DFT results

rhombohedral Ca2TlIO6 (#146); HSE06; calculated minimum direct band gap: 3.739 eV
tetragonal silicon ditelluride (#122); PBEsol; calculated minimum direct band gap: 1.181 eV
rhombohedral LiYSeTe (#160); PBEsol; calculated minimum direct band gap: 2.033 eV
rhombohedral Ti2Ge5C7 (#160), ε_biax = -2.4% in the (0001) plane; r2SCAN0; calculated minimum direct band gap: 2.863 eV
cubic ordered Cd2Si0.5Ge0.5O4 (#216); DD-r2SCANH; calculated minimum direct band gap: 3.605 eV
GaAlPAs (R3m); HSE03; calculated minimum direct band gap: 1.933 eV
cubic Ba2SrWO6 (barium strontium tungsten oxide) (#225), using the Ba2CaWO6 cell parameters; BEEF-vdW; calculated minimum direct band gap: 3.023 eV
monoclinic In3Al3P5As (#8), using the In3Al3P5Sb cell parameters; HISS; calculated minimum direct band gap: 2.528 eV
triclinic ordered BeZn1.5Cd0.5Se2Te (#1); HSE06; calculated minimum direct band gap: 2.423 eV
triclinic Ca4TiN4 (calcium titanium nitride) (#2); BLYP+U; calculated minimum direct band gap: 1.843 eV
K2SiCl6 (Fm-3m), on the lattice of Rb2SiCl6; PBEsol; calculated minimum direct band gap: 3.119 eV
Sr2SCl2 (R-3m), on the lattice of Sr2SBr2; vdW-DF-cx; calculated minimum direct band gap: 4.373 eV
monoclinic Ca5MgS6 (calcium magnesium sulfide) (#12); r2SCAN+D3(BJ)-ATM; calculated minimum direct band gap: 3.527 eV
Al4O4I3Br (Cm), on the lattice of Sc4O4I3Br; rVV10; calculated minimum direct band gap: 1.285 eV
monoclinic calcium pyroarsenate (#12), using the Ca2Ta2O7 cell parameters; PBEsol; calculated minimum direct band gap: 2.966 eV
tetragonal ordered Ga0.2Al0.8P (#119), using the GaAl4As5 cell parameters; HSEsol; calculated minimum direct band gap: 2.397 eV
GeBi4Te7 (P-3m1), -3% biaxial strain in the (0001) plane; HLE17; calculated minimum direct band gap: 1.206 eV; vs expt.: unstrained GeBi4Te7 (layered, alternating Bi2Te3 quintuple and GeBi2Te4 septuple layers, PbBi4Te7 type, P-3m1): band gap 0.17 eV (single crystal, 23 K, ARPES)
ScGaIn2S6 (Pm); v2-sregTM; calculated minimum direct band gap: 1.698 eV
monoclinic Hf2ZrS6 (hafnium zirconium sulfide) (#8), +2% strain applied along the [100] axis; r2SCAN0; calculated minimum direct band gap: 2.814 eV; energy relative to the unstrained structure: 2.734 meV per atom; uniaxial stress σ (positive in tension): 1.956 GPa
TiSiC2 (P-4m2), -0.5% uniaxial strain along [110]; HSE06; calculated minimum direct band gap: 1.630 eV
Mo2S3Se (Pm); rVV10; calculated minimum direct band gap: 1.433 eV
orthorhombic RbCN (#59), using the KCN cell parameters; HSE06; calculated minimum direct band gap: 6.961 eV
Cd4BeTe5 (R3m), +2% uniaxial strain along [0001], other dimensions held; HSE06; calculated minimum direct band gap: 1.602 eV
orthorhombic indium niobate (#63); M05-2X; calculated minimum direct band gap: 8.539 eV